Computed values

We ran TPSS on D022 NbAl₃ and found that its electronic density of states near the Fermi level (within about 0.2 eV) is 0.130 states/eV per atom.
We ran PBEsol on hcp Zn (at 15 gigapascals) and found that its electronic density of states near the Fermi level (within about 0.2 eV) is 0.164 states/eV per atom, its Fermi velocity averaged over the Fermi surface is 14.88 10⁵ m/s, its direction-averaged Drude plasma frequency is 9.524 eV, its ωp (basal plane) is 8.313 eV, its Drude ħω_p (c-axis component) is 11.57 eV and its (ρλ)_avg over directions is 8.834 10⁻¹⁶ Ω m². In the lab, Zn (P63/mmc) at ambient pressure shows a plasma energy of 10 eV.
When B4 ZnO (under biaxial strain of +0.8% in the (0001) plane) is calculated with PBEsol, the effective mass of electrons is 0.13 m₀. In the lab, unstrained ZnO (P63mc) shows an electron mass of 0.3 m_e.
When GeSi3 (space group P3m1) (-0.8% biaxial strain in the (0001) plane) is calculated with r²SCAN, the directional harmonic mean hole mass ⟨1/mh*⟩⁻¹ is 0.219 m₀, the strain energy Es is 2.010 meV per atom and the average in-plane stress (tensile positive) is -1.912 GPa.